DFT results

crystal; space group; system; method; remark; result; expt.
HfSiC2; P63mc; -; PET-OMat-S (machine-learned potential); without LO-TO splitting; maximum zone-center phonon frequency (no LO-TO splitting) 824 cm⁻¹; -
PdIrFe₂; P4/mmm; (001) biaxial strain, ε = -0.8%; RPBE; -; maximum site-projected spin moment 2.836 Bohr magnetons; -
Pb2ZnS2Se; P3m1; -; revPBE; -; calculated band gap 0.95 eV; -
Bi₂Fe₂Rb; I4/mmm; AFM, alternating (100) planes; DFT (r2SCAN); -; "average DOS within approximately ±0.4 eV of the Fermi level 0.589 states/eV per atom; maximum site-projected spin moment 2.843 Bohr magnetons"; -
La2YLuO6; P3m1; -1% biaxial strain in the (0001) plane; DFT-PBE; -; effective mass of electrons 1.63 m_e; -
FeNi; Fmmm; +1% [100] uniaxial strain; DFT-PBEsol; -; volume per atom 10.8 Å^3/atom; unstrained FeNi (P4/mmm): volume = 11.49 Å³/atom (diffraction)
ordered Sn₀.₁₂₅Ge₀.₇₅Si₀.₁₂₅; P3m1; +3% [0001] uniaxial strain; PET-MAD-S 1.6 (machine-learned potential); -; "energy relative to the unstrained structure 7.973 meV per atom; uniaxial stress σ (positive in tension) 3.447 GPa"; -
NiCo₂Fe; Cmmm; -; DFT-PBE; -; "average DOS within approximately ±0.2 eV of the Fermi level 0.947 states/eV per atom; avg. Fermi velocity v_F 2.863 10⁵ m/s; spin polarization around the Fermi energy -68.11 %; maximum site-projected spin moment 2.561 Bohr magnetons"; -